{"compound": "2H-CuGaO2", "space_group": "P63/mmc, #194", "experiment": "CuGaO2 (rhombohedral delafossite, R-3m): highest zone-centre phonon 729 cm⁻¹ (Raman spectroscopy)", "method": "r2SCAN", "remark": "without LO-TO splitting", "top zone-centre optical mode [cm⁻¹]": 767}
{"compound": "C", "system": "free-standing 2D crystal, ε_biax = +0.8% in plane", "method": "LCBOP (force field)", "remark": "without LO-TO splitting", "top zone-centre optical mode [cm⁻¹]": 1464}
{"compound": "BeCo", "space_group": "Pm-3m", "method": "PBE", "remark": "without LO-TO splitting", "top zone-centre optical mode [cm⁻¹]": 521}
{"compound": "SnZnO2", "space_group": "P4mm, #99", "method": "SevenNet-l3i5+D3(BJ) (machine-learned potential)", "remark": "without LO-TO splitting", "top zone-centre optical mode [cm⁻¹]": 579}
{"compound": "ZnSiO3", "space_group": "Imm2, #44", "system": "initial space group Cm", "method": "PBEsol", "remark": "without LO-TO splitting", "top zone-centre optical mode [cm⁻¹]": 877}
{"compound": "hexagonal-diamond Ge", "space_group": "P63/mmc, #194", "system": "(10-10) biaxial strain, ε = +2.4%", "experiment": "unstrained Ge (4-layer polytype, P63/mmc): highest zone-centre phonon 299 cm⁻¹ (powder, Raman)", "method": "PBEsol", "remark": "without LO-TO splitting", "top zone-centre optical mode [cm⁻¹]": 279}
{"compound": "SiPCl", "space_group": "Ima2", "method": "PET-MAD-S 1.6+D3(BJ) (machine-learned potential)", "remark": "doubtful: it relaxed to a cell whose proportions differ from the given one's by over 8%; without LO-TO splitting", "top zone-centre optical mode [cm⁻¹]": 643}
{"compound": "HfMo2N3", "space_group": "Cm, #8", "method": "PET-MAD-S 1.6 (machine-learned potential)", "remark": "without LO-TO splitting", "top zone-centre optical mode [cm⁻¹]": 566}
{"compound": "YCd3", "space_group": "Fm-3m, #225", "method": "PW91", "remark": "without LO-TO splitting", "top zone-centre optical mode [cm⁻¹]": 148}
{"compound": "In2GaP3", "space_group": "I-4m2", "system": "-1% biaxial strain in the (110) plane", "method": "PBEsol", "remark": "without LO-TO splitting", "top zone-centre optical mode [cm⁻¹]": 344}
{"compound": "MgCdGa4O8", "space_group": "F-43m, #216", "method": "SevenNet-0+D3(BJ) (machine-learned potential)", "remark": "without LO-TO splitting", "top zone-centre optical mode [cm⁻¹]": 741}
{"compound": "LaAsO4", "space_group": "I41/amd", "system": "at 16 GPa", "method": "PET-OMat-S+D3(BJ) (machine-learned potential)", "remark": "without LO-TO splitting", "top zone-centre optical mode [cm⁻¹]": 921}
{"compound": "YAlN2", "space_group": "R-3m, #166", "method": "PBEsol", "remark": "without LO-TO splitting", "top zone-centre optical mode [cm⁻¹]": 622}
{"compound": "SrFe2ZrO6", "space_group": "P4/mmm, #123", "method": "MACE-MPA-0 (machine-learned potential)", "remark": "without LO-TO splitting", "top zone-centre optical mode [cm⁻¹]": 656}
{"compound": "MgAl2CGe", "space_group": "P3m1", "method": "PET-OMat-S (machine-learned potential)", "remark": "without LO-TO splitting", "top zone-centre optical mode [cm⁻¹]": 495}
{"compound": "InGa4N3Sb2", "space_group": "Cm, #8", "method": "SevenNet-0 (machine-learned potential)", "remark": "without LO-TO splitting", "top zone-centre optical mode [cm⁻¹]": 393}
{"compound": "Cu3GaO3", "space_group": "R32, #155", "method": "MACE-MPA-0 (machine-learned potential)", "remark": "without LO-TO splitting", "top zone-centre optical mode [cm⁻¹]": 655}
{"compound": "NaYIr5Au5", "space_group": "Cmm2, #35", "method": "PET-MAD-S 1.6 (machine-learned potential)", "remark": "without LO-TO splitting", "top zone-centre optical mode [cm⁻¹]": 269}
{"compound": "HfZr2Se6", "space_group": "I4/mmm", "method": "MACE-MPA-0 (machine-learned potential)", "remark": "without LO-TO splitting", "top zone-centre optical mode [cm⁻¹]": 174}
{"compound": "HfSSe", "space_group": "P21/m, #11", "method": "r²SCAN+rVV10", "remark": "without LO-TO splitting", "top zone-centre optical mode [cm⁻¹]": 314}
{"compound": "SnGeO4", "space_group": "Cmmm, #65", "system": "uniaxial strain ∥ [100]: +3%", "method": "PET-MAD-S 1.6 (machine-learned potential)", "remark": "without LO-TO splitting", "top zone-centre optical mode [cm⁻¹]": 783}
{"compound": "NaAuAs", "space_group": "P63/mmc", "method": "WC", "remark": "without LO-TO splitting", "top zone-centre optical mode [cm⁻¹]": 204}
{"compound": "Al3V3N8", "space_group": "P-6, #174", "method": "PET-OMat-S (machine-learned potential)", "remark": "without LO-TO splitting", "top zone-centre optical mode [cm⁻¹]": 915}
{"compound": "cubic Laves phase Au2Pb", "system": "(110)-plane biaxial strain: +3.6%, cell clamped out of plane", "method": "PBEsol", "remark": "without LO-TO splitting", "top zone-centre optical mode [cm⁻¹]": 154}
{"compound": "W2GeSi3", "space_group": "Cmmm, #65", "method": "SevenNet-0 (machine-learned potential)", "remark": "without LO-TO splitting", "top zone-centre optical mode [cm⁻¹]": 347}
{"compound": "Ba2ZnTeO6", "space_group": "Fm-3m, #225", "system": "(001) biaxial strain, ε = +1%", "method": "PET-OMAD-S (machine-learned potential)", "remark": "without LO-TO splitting", "top zone-centre optical mode [cm⁻¹]": 656}
{"compound": "BiSbSeTe2", "space_group": "Imm2, #44", "method": "MACE-MPA-0 (machine-learned potential)", "remark": "without LO-TO splitting", "top zone-centre optical mode [cm⁻¹]": 129}
{"compound": "HgCd3S3Te", "space_group": "Cm, #8", "method": "SevenNet-l3i5 (machine-learned potential)", "remark": "without LO-TO splitting", "top zone-centre optical mode [cm⁻¹]": 252}
{"compound": "NbTi3Si4", "space_group": "Pmmm, #47", "method": "PET-OMAD-S (machine-learned potential)", "remark": "without LO-TO splitting", "top zone-centre optical mode [cm⁻¹]": 390}
{"compound": "BiSbSe2Te", "system": "free-standing 2D crystal, ε_biax = +0.75% in plane", "method": "PET-OMat-S+D3(BJ) (machine-learned potential)", "remark": "without LO-TO splitting", "top zone-centre optical mode [cm⁻¹]": 188}
{"compound": "4H-Cu", "method": "GFN1-xTB (tight binding)", "remark": "without LO-TO splitting", "top zone-centre optical mode [cm⁻¹]": 149}
{"compound": "MgZnPF", "space_group": "P-6m2, #187", "method": "PBEsol", "remark": "without LO-TO splitting", "top zone-centre optical mode [cm⁻¹]": 377}